SnPbS$_2$ (R-3m) was studied in PBE (remark: doubtful: it includes the strain energy of another functional's geometry), where its E − E(P4/mmm ordering) equals -1.310 meV atom⁻¹.
Within PBE+D3, β-GaN (remark: without LO-TO splitting) is found to have a highest phonon wavenumber at q = 0 (without LO–TO splitting) of 530 cm-1. Experimentally, it has a highest zone-centre phonon of 552 cm⁻¹.
Li$_2$Cu (R3m) was studied in rev-vdW-DF2, where its volume per atom equals 14.5 Å³/atom.
Within HSE06@PBE, monoclinic ZrO$_2$ (+1% [010] uniaxial strain) is found to have a computed energy gap of 5.59 eV. In experiments on unstrained ZrO2 (P21/c), the band gap is 5.5 eV.
Within revPBE, bcc Fe (Im-3m) is found to have a net spin moment of 2.23 μB per atom. Experiment gives it a saturation moment per atom of 2.22 μB (magnetization).
GeC7 (P-43m) was studied in PET-OMat-S (machine-learned potential), where its bulk modulus equals 310 GPa.
W$_2$Mo$_2$Se$_7$Te (P3m1) ((0001) biaxial strain, ε = +1%) was studied in PBE+D3(BJ), where its volume per atom equals 20.6 Å³/atom.
Cd$_4$S$_3$Se (P3m1) was studied in SevenNet-l3i5 (machine-learned potential), where its arithmetic mean of the Voigt and Reuss shear moduli equals 15.16 GPa, its polycrystalline Young's modulus (Hill) equals 41.42 GPa, its elastic tensor component C$_{11}$ equals 72.36 GPa, its elastic tensor component C$_{12}$ equals 43.51 GPa, its elastic tensor component C$_{13}$ equals 37.12 GPa and its elastic tensor component C$_{33}$ equals 81.84 GPa.
Within GFN1-xTB (tight binding), PbSi$_3$C$_4$ (Cm) (remark: without LO-TO splitting) is found to have a highest phonon wavenumber at q = 0 (without LO–TO splitting) of 799 cm-1.
YScInN$_3$ (P3m1) was studied in MACE-MPA-0 (machine-learned potential), where its elastic tensor component C$_{44}$ equals 81.93 GPa, its ν$_{VRH}$ equals 0.254, its isotropic aggregate V$_P$ equals 6.867 km s⁻¹, its S-wave velocity of the polycrystalline material equals 3.941 km s⁻¹ and its Debye temperature Θ$_D$ from the average sound velocity equals 552.8 K.
Cd$_6$S$_5$Se (P3m1) was studied in TASK, where its computed energy gap equals 2.23 eV.
Within MACE-MPA-0 (machine-learned potential), HfNbTi$_2$O$_8$ (Pmmm) ((100) biaxial strain, ε = -1%) is found to have a volume per atom of 11.5 Å³/atom.
Within PBE+D3(BJ), CaGa$_2$As$_2$ (R-3m) (+2% [11-20] uniaxial strain) (remark: without LO-TO splitting) is found to have a highest phonon wavenumber at q = 0 (without LO–TO splitting) of 279 cm-1.
Within rev-vdW-DF2, TeBr2 (P42/mnm) (on the lattice of TeI2) is found to have an elastic tensor component C$_{11}$ of 1.78 GPa, an elastic tensor component C$_{12}$ of 1.84 GPa, an elastic tensor component C$_{13}$ of 0.24 GPa, an elastic tensor component C$_{33}$ of 22.71 GPa and an elastic tensor component C$_{44}$ of -0.09 GPa.
Cs2NaAlCl6 (Fm-3m) was studied in HSE06@PBE, where its computed minimum direct band gap equals 5.587 eV.
Within PBEsol, MgScAlO$_4$ (R3m) (-1.6% [11-20] uniaxial strain) is found to have an a-axis length of 3.243 Å, a lattice parameter c of 24.95 Å, a ρ of 3.553 g/cc, an average nearest-neighbor distance of 1.927 Å, a minimum first-shell distance around Mg of 1.944 Å and a maximum distance from Mg to its first-shell neighbors of 1.978 Å.
ScAl3C3 (P63/mmc) (+2.25% biaxial strain in the (0001) plane) was studied in LDA, where its strain energy equals 15.90 meV atom⁻¹ and its average in-plane stress (σ$_{xx}$ + σ$_{yy}$)/2 (tensile > 0) equals 9.687 GPa.
InGaPAs (P3m1) was studied in optB88-vdW, where its formation energy equals -0.26 eV per atom.
MnCoNi2 (Pmmm) (-3% uniaxial strain along [001]) was studied in PBE, where its a-axis length equals 2.504 Å, its lattice parameter b equals 3.614 Å, its lattice parameter c equals 4.887 Å, its ρ equals 8.682 g/cc, its average nearest-neighbor distance equals 2.419 Å and its minimum first-shell distance around Co equals 2.443 Å.
Within PBE, pyrophanite (MnTiO$_3$) (applied [1-100]–[11-20] shear of +2.25%) (remark: doubtful) is found to have an orientationally averaged effective hole mass (harmonic average) of 3.715 mₑ.
Ba2TiSnO6 (P4/mmm) (-0.75% biaxial strain in the (001) plane) was studied in PET-OMat-S (machine-learned potential), where its strain energy equals 1.431 meV atom⁻¹ and its average in-plane stress (σ$_{xx}$ + σ$_{yy}$)/2 (tensile > 0) equals -2.234 GPa.
Within WC, scheelite-type ZrSiO$_4$ ((100) biaxial strain, ε = -1%) is found to have a computed energy gap of 4.23 eV. Experiment gives unstrained ZrSiO4 (amorphous) a band gap of 6.0 eV.
Ir (Im-3m) was studied in PBE, where its net spin moment equals 0.60 μB per atom.
Within PET-OMAD-S (machine-learned potential), YInGaN$_3$ (Imm2) (remark: without LO-TO splitting) is found to have a highest phonon wavenumber at q = 0 (without LO–TO splitting) of 563 cm-1.
Zn$_2$SeTe (Pm) ((001) biaxial strain, ε = -1.5%) was studied in r²SCAN, where its computed energy gap equals 1.51 eV. As measured, unstrained ZnSe0.5Te0.5 (alloy, F-43m) has a band gap of 2.12 eV.
SnSi$_7$C$_8$ (P3m1) was studied in RPBE, where its computed energy gap equals 0.92 eV.
Zn$_6$Te$_5$Se (P31m) was studied in MACE-MPA-0 (machine-learned potential) (remark: without LO-TO splitting), where its highest phonon wavenumber at q = 0 (without LO–TO splitting) equals 185 cm-1.
Within r²SCAN, HfZr$_2$N$_3$ (P-3m1) ((0001) biaxial strain, ε = -3%) is found to have an electronic density of states near the Fermi level (within about 0.2 eV) of 0.281 states/eV per atom.
Within PET-OMat-S (machine-learned potential), TaVS5 (I4mm) (at 0.5 GPa) is found to have a volume per atom of 31.8 Å³/atom.
Within RPBE, ZrSn$_3$C$_4$ (P-43m) (+0.5% [001] uniaxial strain) (remark: doubtful) is found to have an orientationally averaged effective hole mass (harmonic average) of 0.725 mₑ.
NdGa3 (Pm-3m) was studied in PBEsol, where its volume per atom equals 19.3 Å³/atom.
NaLiCo$_2$O$_4$ (Pmm2) (-0.8% [001] uniaxial strain) was studied in PET-OMAD-S (machine-learned potential), where its volume per atom equals 9.4 Å³/atom.